Computed values

When InGaSe2 in R3m is calculated with HSE06, the theoretical widest gap in the density of states around E_F is 1.109 eV and the theoretical HOMO-LUMO gap is 1.109 eV.
When AgPtMg₂ in P4/mmm is calculated with PBEsol, the bulk modulus B is 94 GPa.
We ran PBEsol on Al₄Ag(101̄1) surface in R3̄m (film thickness 7.5 Å) and found that its work function Φ is 4.32 eV.
We ran r2SCAN+rVV10 on La substituting for Pt in HfPtSe4 in P-3m1 (1 in 4) (remark: doubtful) and found that its DOS within ~0.4 eV of E_F is 0.190 states/eV per atom.
When TaVO₄ in I4̄m2 is calculated with PBEsol, the maximum spin magnetic moment on a single atom is 1.440 μB.
We ran PBEsol on the (10-10) surface of hcp Ru in P63/mmc (4.7 Å film) and found that its work function Φ is 4.97 eV. Measurements on it find a work function of 4.6 eV (single crystal, (10-10) face, recommended from several methods).
We ran PBE+D3(BJ) on Zn₃BeS₃Se in P3m1 and found that its theoretical min. direct gap is 2.063 eV.
When an atomically thin sheet of MoSSe in P6₃mc (4 monolayers) is calculated with PBE+D3(BJ), the energy of cleavage is 0.66 J m-2.
We ran PBEsol on Ge substituting for As in NaSn2As2 in R-3m (1 in 14) and found that its DOS within ~0.4 eV of E_F is 0.302 states/eV per atom.
When a sheet of C in R-3m (1 layer) is calculated with r2SCAN+rVV10 (remark: doubtful), the work function Φ is 4.28 eV. Measurements on C (single-layer graphene, P63/mmc) find a work function of 4.57 eV (monolayer).
When MnP (manganese phosphide) in Pnma is calculated with r2SCAN (remark: doubtful: it includes the strain energy of another functional's geometry), the ΔH_f is -0.53 eV atom⁻¹. Experiment gives it a formation enthalpy of -113 kJ/mol.
When MoWC₂ in Pmm2 is calculated with PBEsol, the DOS within ~0.4 eV of E_F is 0.191 states/eV per atom.
We ran r2SCAN+rVV10 on an atomically thin sheet of molybdenum(VI) oxide-II (1L nanosheet) and found that its ionization potential (IP) is 8.86 eV. In experiments on MoO3 (Pnma), the ionisation energy is 9.5 eV.
When a neutral Ca-on-Mg antisite (12-fold site) in CaMg2 in P63/mmc (36-atom cell) is calculated with r2SCAN, the avg. 1NN radial relaxation around the defect (+ outward, − inward) is 0.093 Å and the maximum atomic displacement in the host lattice is 0.126 Å.
We ran PBEsol on Al₄Li₃NaO₈ in C2 and found that its crystal density is 2.622 g/cm³, its nearest-neighbor distance averaged over all atoms is 1.831 Å, its lattice parameter a is 7.272 Å, its unit-cell parameter b is 7.508 Å, its length of lattice vector c is 6.491 Å and its lattice angle β of the conventional cell is 90.31 degrees.
We ran PBEsol on Ir₃Mo(111) surface in Pm3̄m (film thickness 8.9 Å) and found that its DOS within ~0.2 eV of E_F is 0.707 states/eV per atom.